DFT results

compound  space group  system  experiment  functional  remark  result
GaAl5P3Bi3  Pmm2  -  -  DFT-PBEsol  -  formation energy per atom -0.16 eV atom⁻¹
orthorhombic In5Sb3Te3  Pmm2  -  -  DFT-PBEsol  -  mean atomic volume 35.5 A^3/atom
tetragonal ordered CdS0.75Se0.25  I4/mmm  -  -  vdW-DF-C09  -  lowest optical phonon frequency at Γ (imaginary shown as negative) 35.98 cm⁻¹
3R-tungsten disulphide  R3m  +2.4% uniaxial deformation along [1-100]  -  GFN1-xTB (tight binding)  doubtful: it relaxed to a cell whose proportions differ from the given one's by over 8%  strain energy per atom 5.650 meV per atom; σ (uniaxial, tension positive) 4.348 GPa
T′-lanthanum cuprate  I4/mmm  -0.75% (100) biaxial strain  unstrained La2CuO4 (Cmce): volume = 13.58 Å³/atom (diffraction)  CHGNet 0.3.0 (machine-learned potential)  -  mean atomic volume 14.5 A^3/atom
tetragonal ordered Sn0.125Si0.875  I-42m  -2% (001) biaxial strain  -  DFT-r2SCAN  -  strain energy per atom 9.170 meV per atom; average in-plane stress (tensile positive) -3.476 GPa
orthorhombic germanium diselenide  Fdd2  -  -  MACE-MPA-0 (machine-learned potential)  -  mean atomic volume 28.8 A^3/atom
tetragonal NaAlSiSe4  I-4  using the AgAlSiSe4 cell parameters  -  PET-OMat-S (machine-learned potential)  without LO-TO splitting  ω_max(Γ) 417 cm⁻¹